GaGd4SbS9 (Aea2); r2SCAN+rVV10; lattice constant a: 13.552 angstrom; lattice parameter b: 13.896 angstrom; lattice parameter c: 14.109 angstrom; vs lab value: a = 13.573, b = 13.896, c = 14.098 Å (293 K, diffraction, on the paper's own axes)